{"formula": "AuZr2", "sg": "I4/mmm", "xc": "RPBE", "volume per atom [Å³ per atom]": 21.8, "lab value": "volume 20.52 Å³/atom (diffraction)"}
{"formula": "YAH (YAlO3)", "xc": "optB88-vdW", "volume per atom [Å³ per atom]": 11.9, "lab value": "volume 12.34 Å³/atom (diffraction)"}
{"formula": "La2RuSbO6", "sg": "#225", "xc": "r2SCAN", "volume per atom [Å³ per atom]": 13.3}
{"formula": "SbTaO4", "sg": "#65", "xc": "PBEsol", "volume per atom [Å³ per atom]": 13.4, "lab value": "SbTaO4 (Pnna): volume 13.37 Å³/atom (diffraction)"}
{"formula": "trirutile ZnTa2O6", "xc": "PET-OMat-S (machine-learned potential)", "volume per atom [Å³ per atom]": 11.9, "lab value": "ZnTa2O6 (Pbcn): volume 11.32 Å³/atom (diffraction)"}
{"formula": "Mn2PtNi9", "sg": "#123", "xc": "MACE-MPA-0 (machine-learned potential)", "volume per atom [Å³ per atom]": 11.7}
{"formula": "YOs4Sb12", "sg": "Im-3", "xc": "PET-OMAD-S (machine-learned potential)", "volume per atom [Å³ per atom]": 23.6}
{"formula": "Si5Ge3", "sg": "#215", "xc": "MACE-MPA-0 (machine-learned potential)", "volume per atom [Å³ per atom]": 21.4}
{"formula": "BeBr2", "sg": "Ibam", "case": "-1.5% uniaxial strain along [001]", "xc": "PET-MAD-S 1.6+D3(BJ) (machine-learned potential)", "volume per atom [Å³ per atom]": 26.3, "lab value": "unstrained BeBr2 (Ibam): volume 26.77 Å³/atom (diffraction)"}
{"formula": "YSc2Al2N5", "sg": "R3m", "case": "-1% biaxial strain in the (0001) plane", "xc": "PET-MAD-S 1.6+D3(BJ) (machine-learned potential)", "volume per atom [Å³ per atom]": 10.4}
{"formula": "SnBi2Te4", "sg": "I-4m2", "xc": "GFN1-xTB (tight binding)", "volume per atom [Å³ per atom]": 30.3}
{"formula": "KMgBiH6", "sg": "#156", "xc": "r2SCAN", "volume per atom [Å³ per atom]": 16.1}
{"formula": "VFeP8", "sg": "#15", "xc": "PBE", "volume per atom [Å³ per atom]": 15.4}
{"formula": "ScN", "sg": "#225", "case": "+1% [111] uniaxial strain", "xc": "MACE-MPA-0 (machine-learned potential)", "volume per atom [Å³ per atom]": 11.6, "lab value": "unstrained ScN (Fm-3m): volume 11.46 Å³/atom (diffraction)"}
{"formula": "Ti3NbN4", "sg": "P4/mmm", "case": "-1.2% uniaxial strain along [110]", "xc": "GFN1-xTB (tight binding)", "volume per atom [Å³ per atom]": 8.5}
{"formula": "face-centered cubic Pd", "xc": "PBEsol", "volume per atom [Å³ per atom]": 14.6, "lab value": "volume 14.71 Å³/atom (diffraction)"}
{"formula": "Sr2TiFeO6", "sg": "#225", "case": "+3% [110] uniaxial strain", "xc": "PET-OMat-S (machine-learned potential)", "volume per atom [Å³ per atom]": 12.3}
{"formula": "wurtzite InSb", "case": "+2.4% [1-100] uniaxial strain", "xc": "PET-OMat-S (machine-learned potential)", "volume per atom [Å³ per atom]": 36.9, "lab value": "unstrained InSb (F-43m): volume 33.85 Å³/atom (diffraction)"}
{"formula": "CaIn2C2", "sg": "P2/m", "xc": "r2SCAN+rVV10", "volume per atom [Å³ per atom]": 18.0}
{"formula": "La2ScAlO6", "sg": "#123", "xc": "MACE-MPA-0 (machine-learned potential)", "volume per atom [Å³ per atom]": 12.3}
{"formula": "Pt2Ni2GeSi3", "sg": "#6", "case": "-1.6% biaxial strain parallel to (100)", "xc": "PBE", "volume per atom [Å³ per atom]": 14.0}
{"formula": "CaCu5-type YCo5", "case": "-0.75% [0001] uniaxial strain", "xc": "SevenNet-0 (machine-learned potential)", "volume per atom [Å³ per atom]": 13.8, "lab value": "unstrained YCo5 (P6/mmm): volume 13.88 Å³/atom (diffraction)"}
{"formula": "IrNi3Si8", "sg": "#123", "xc": "SevenNet-l3i5 (machine-learned potential)", "remark": "doubtful: it relaxed to a cell whose proportions differ from the given one's by over 8%", "volume per atom [Å³ per atom]": 13.9}
{"formula": "Ti3AlC2", "sg": "P63/mmc", "xc": "MACE-MPA-0 (machine-learned potential)", "volume per atom [Å³ per atom]": 12.7}
{"formula": "Mg2ZnHgSTe3", "sg": "#25", "xc": "MACE-MPA-0 (machine-learned potential)", "volume per atom [Å³ per atom]": 31.2}
{"formula": "La4BiSb3", "sg": "#221", "xc": "r2SCAN+SOC", "volume per atom [Å³ per atom]": 35.6}
{"formula": "Li2Ge5", "sg": "#127", "xc": "PBEsol", "volume per atom [Å³ per atom]": 16.5}
{"formula": "InGaPAs", "sg": "Pmm2", "xc": "PBEsol", "volume per atom [Å³ per atom]": 24.0}
{"formula": "Ba2ZrTiO6", "sg": "#225", "case": "-1.6% biaxial strain parallel to (110)", "xc": "SevenNet-l3i5+D3(BJ) (machine-learned potential)", "volume per atom [Å³ per atom]": 13.7}
{"formula": "Al4HfZrC5", "sg": "R3m", "xc": "MACE-MPA-0 (machine-learned potential)", "volume per atom [Å³ per atom]": 12.1}
{"formula": "GeO2", "sg": "Pa-3", "case": "at 12 GPa", "xc": "CHGNet 0.3.0+D3(BJ) (machine-learned potential)", "volume per atom [Å³ per atom]": 8.5, "lab value": "GeO2 (P42/mnm) at ambient pressure: volume 9.21 Å³/atom (diffraction)"}
{"formula": "CsAu3PCl", "sg": "#156", "xc": "PBE", "volume per atom [Å³ per atom]": 32.8}